Simulation summary

V3PN in Cmcm
functional: RPBE
remark: not checked against measurements; the phonons aren't converged
electron-phonon coupling constant λ: 1.23
transport electron-phonon coupling constant λ_tr (along a): 1.32
transport electron-phonon coupling constant λ_tr (along b): 1.06
transport electron-phonon coupling constant λ_tr (along c): 1.13
logarithmic average phonon energy ω_log: 14.8 meV
observed: electron–phonon coupling constant 0.55 (polycrystal, by McMillan's formula, McMillan formula from Tc and Debye temperature)

Heusler LuCu2In in Fm-3m
functional: r2SCAN+SOC
remark: not checked against measurements
electron-phonon coupling constant λ: 0.327
transport electron-phonon coupling constant λ_tr: 0.352
logarithmic average phonon energy ω_log: 10.9 meV

half-Heusler MgPtSb
functional: DFT (PBEsol)
remark: not checked against measurements
electron-phonon coupling constant λ: 0.391
transport electron-phonon coupling constant λ_tr: 0.388
logarithmic average phonon energy ω_log: 11.6 meV

CaRh2Ge2 in I4/mmm
functional: DFT (PBEsol)
remark: not checked against measurements
electron-phonon coupling constant λ: 0.210
transport electron-phonon coupling constant λ_tr (along a): 0.218
transport electron-phonon coupling constant λ_tr (along c): 0.211
logarithmic average phonon energy ω_log: 17.3 meV

Ru2Si in Pnma
functional: DFT (PBEsol)
remark: not checked against measurements
electron-phonon coupling constant λ: 0.403
transport electron-phonon coupling constant λ_tr (along a): 0.395
transport electron-phonon coupling constant λ_tr (along b): 0.409
transport electron-phonon coupling constant λ_tr (along c): 0.409
logarithmic average phonon energy ω_log: 19.8 meV

tetragonal YC2 in I4/mmm
functional: r2SCAN+SOC
remark: not checked against measurements
electron-phonon coupling constant λ: 0.571
transport electron-phonon coupling constant λ_tr (along a): 0.735
transport electron-phonon coupling constant λ_tr (along c): 0.622
logarithmic average phonon energy ω_log: 24.7 meV

AuCu3-type YSn3 in Pm-3m
functional: DFT (PBEsol)
remark: not checked against measurements; the phonons aren't converged
electron-phonon coupling constant λ: 0.994
transport electron-phonon coupling constant λ_tr: 1.03
logarithmic average phonon energy ω_log: 8.16 meV

211 MAX phase Nb2AlC
functional: RPBE
remark: not checked against measurements
electron-phonon coupling constant λ: 0.364
transport electron-phonon coupling constant λ_tr (along a): 0.381
transport electron-phonon coupling constant λ_tr (along c): 0.355
logarithmic average phonon energy ω_log: 25.3 meV

orthorhombic MoB
functional: r2SCAN+SOC
remark: not checked against measurements
electron-phonon coupling constant λ: 0.582
transport electron-phonon coupling constant λ_tr (along a): 0.616
transport electron-phonon coupling constant λ_tr (along b): 0.576
transport electron-phonon coupling constant λ_tr (along c): 0.631
logarithmic average phonon energy ω_log: 30.1 meV

nickeline (NiAs) in P6_3/mmc
functional: DFT (r2SCAN)
remark: not checked against measurements; the lattice has imaginary phonons at 295 K in one or more functionals
electron-phonon coupling constant λ: 0.486
transport electron-phonon coupling constant λ_tr (along a): 0.595
transport electron-phonon coupling constant λ_tr (along c): 0.679
logarithmic average phonon energy ω_log: 12.9 meV

LiPt in P-6m2
functional: r2SCAN+SOC
remark: not checked against measurements
electron-phonon coupling constant λ: 0.210
transport electron-phonon coupling constant λ_tr (along a): 0.226
transport electron-phonon coupling constant λ_tr (along c): 0.126
logarithmic average phonon energy ω_log: 15.5 meV

C15 Al2Y
functional: RPBE
remark: not checked against measurements
electron-phonon coupling constant λ: 0.359
transport electron-phonon coupling constant λ_tr: 0.375
logarithmic average phonon energy ω_log: 21.1 meV

YRh2Si2 in I4/mmm
functional: r2SCAN+SOC
remark: not checked against measurements
electron-phonon coupling constant λ: 0.336
transport electron-phonon coupling constant λ_tr (along a): 0.348
transport electron-phonon coupling constant λ_tr (along c): 0.330
logarithmic average phonon energy ω_log: 23.9 meV

CaAg in Cmcm
functional: DFT (PBEsol)
remark: not checked against measurements
electron-phonon coupling constant λ: 0.242
transport electron-phonon coupling constant λ_tr (along a): 0.244
transport electron-phonon coupling constant λ_tr (along b): 0.232
transport electron-phonon coupling constant λ_tr (along c): 0.224
logarithmic average phonon energy ω_log: 9.49 meV

AuCu3-type ScGa3
functional: DFT (PBEsol)
remark: not checked against measurements
electron-phonon coupling constant λ: 0.565
transport electron-phonon coupling constant λ_tr: 0.566
logarithmic average phonon energy ω_log: 16.8 meV
observed: electron–phonon coupling constant 0.45 (by McMillan's formula, inverted McMillan formula from Tc and the Debye temperature)

MgIn3 in Pm-3m
functional: DFT (r2SCAN)
remark: not checked against measurements
electron-phonon coupling constant λ: 0.576
transport electron-phonon coupling constant λ_tr: 0.520
logarithmic average phonon energy ω_log: 7.67 meV

C49 TiSi2 in Cmcm
functional: DFT (r2SCAN)
remark: not checked against measurements
electron-phonon coupling constant λ: 0.210
transport electron-phonon coupling constant λ_tr (along a): 0.200
transport electron-phonon coupling constant λ_tr (along b): 0.208
transport electron-phonon coupling constant λ_tr (along c): 0.200
logarithmic average phonon energy ω_log: 31.9 meV

gamma TiAl
functional: DFT (PBEsol)
remark: not checked against measurements
electron-phonon coupling constant λ: 0.425
transport electron-phonon coupling constant λ_tr (along a): 0.405
transport electron-phonon coupling constant λ_tr (along c): 0.703
logarithmic average phonon energy ω_log: 20.9 meV

Cu2HfIn in Fm-3m
functional: r2SCAN+SOC
remark: not checked against measurements
electron-phonon coupling constant λ: 0.305
transport electron-phonon coupling constant λ_tr: 0.355
logarithmic average phonon energy ω_log: 11.6 meV

PdCd in P4/mmm
functional: DFT (PBEsol)
remark: not checked against measurements
electron-phonon coupling constant λ: 0.130
transport electron-phonon coupling constant λ_tr (along a): 0.140
transport electron-phonon coupling constant λ_tr (along c): 0.134
logarithmic average phonon energy ω_log: 11.7 meV

L10 TiGa
functional: DFT (r2SCAN)
remark: not checked against measurements
electron-phonon coupling constant λ: 0.339
transport electron-phonon coupling constant λ_tr (along a): 0.322
transport electron-phonon coupling constant λ_tr (along c): 0.551
logarithmic average phonon energy ω_log: 20.7 meV

PdAl in P2_13
functional: DFT (r2SCAN)
remark: not checked against measurements
electron-phonon coupling constant λ: 0.210
transport electron-phonon coupling constant λ_tr: 0.213
logarithmic average phonon energy ω_log: 20.9 meV

fully lithiated graphite (LiC6)
functional: DFT (PBEsol)
remark: not checked against measurements
electron-phonon coupling constant λ: 0.320
transport electron-phonon coupling constant λ_tr (along a): 0.332
transport electron-phonon coupling constant λ_tr (along c): 0.347
logarithmic average phonon energy ω_log: 87.5 meV

D022 Al3Nb in I4/mmm, Strukturbericht D0_22
functional: RPBE
remark: not checked against measurements
electron-phonon coupling constant λ: 0.0868
transport electron-phonon coupling constant λ_tr (along a): 0.0839
transport electron-phonon coupling constant λ_tr (along c): 0.101
logarithmic average phonon energy ω_log: 29.7 meV